Simulation summary

lithium stannate (Li2SnO3) in Cmmm was studied in rigid-ion Morse (force field), where its volume equals 10.4 Å³ per atom.
AgP3O6 in P2/m was studied in GGA-PBEsol, where its volume equals 14.2 Å³ per atom.
Zn4HgSSe4 in R3m was studied in CAM-B3LYP, where its volume equals 23.7 Å³ per atom.
SnZrTe4 in P3m1 was studied in LDA, where its volume equals 29.2 Å³ per atom.
Ruddlesden-Popper Ba2SnO4 in I4/mmm was studied in r²SCAN, where its volume equals 16.5 Å³ per atom. Measurements on it find a volume of 16.17 Å³/atom (diffraction).
LaPtIrP2 in I-4m2 was studied in vdW-DF-cx, where its volume equals 17.5 Å³ per atom.
Within rev-vdW-DF2, ZnCuLaMg in F-43m is found to have a volume of 21.5 Å³ per atom.
Within r2SCAN+D3(BJ), Sn2Cu2Ca in C2/m (-0.5% strain applied along the [001] axis) is found to have a volume of 20.6 Å³ per atom.
Within HSE, CuV2C in R3m is found to have a volume of 11.3 Å³ per atom.
Within r²SCAN, hexagonal niobium diboride is found to have a volume of 9.2 Å³ per atom.
Within r2SCAN+SOC, SrCd2GeSi in Fmm2 is found to have a volume of 23.2 Å³ per atom.
Within MACE-MPA-0 (machine-learned potential), Zr3O4 in I4/mmm is found to have a volume of 13.0 Å³ per atom.
Within HSE, CdK2GeS4 in I-4 is found to have a volume of 27.6 Å³ per atom.
Within SevenNet-0 (machine-learned potential), NiVBaSb2 in I-4m2 is found to have a volume of 25.8 Å³ per atom.
NaLuSb2O6 in R3 was studied in GGA-PBEsol (remark: doubtful: two programs disagree under PBEsol), where its volume equals 13.8 Å³ per atom.
Ir3P3I5Cl in P31m was studied in rVV10, where its volume equals 25.7 Å³ per atom.
Within rev-vdW-DF2, InAlRaBr6 in R3 is found to have a volume of 38.0 Å³ per atom.
AlInCu2S2Se2 in C2 was studied in GGA-PBEsol, where its volume equals 20.9 Å³ per atom.
Ti3C2N in I4/mmm was studied in r²SCAN, where its volume equals 9.9 Å³ per atom.
ZrHfCS in R3m was studied in vdW-DF-cx, where its volume equals 14.9 Å³ per atom.
BaPd2P2 in P4/mmm was studied in LDA, where its volume equals 19.5 Å³ per atom.
CsH2PO3S in Cm was studied in HSE, where its volume equals 17.3 Å³ per atom.
10H-SiC in P3m1 (at 8 GPa) was studied in HSEsol, where its volume equals 9.9 Å³ per atom. Experimentally, SiC (P3m1) at ambient pressure has a volume of 10.34 Å³/atom (diffraction).
Al3RhCo2 in Cmmm was studied in GGA-PBEsol, where its volume equals 11.9 Å³ per atom.
Within r²SCAN, NiFePt2Ca4N2 in I4/mmm is found to have a volume of 17.5 Å³ per atom.
Within r²SCAN, PdTe3Se2 in P2/m is found to have a volume of 27.5 Å³ per atom.
SrPdGe3 in Fmm2 was studied in SevenNet-l3i5 (machine-learned potential), where its volume equals 21.3 Å³ per atom.
Within r²SCAN, Cs2Na3H5 in C2/m is found to have a volume of 20.6 Å³ per atom.
Within PET-MAD-S 1.6 (machine-learned potential), Zn2PdMg in I4/mmm is found to have a volume of 14.8 Å³ per atom.
Within r²SCAN, CdZnSnSe4 in I-4 (+2% biaxial strain in the (001) plane) is found to have a volume of 27.9 Å³ per atom.
Within LDA, Al3MoSc2 in R-3m is found to have a volume of 17.1 Å³ per atom.
Al6SbAs5 in Cm was studied in HSE, where its volume equals 24.7 Å³ per atom.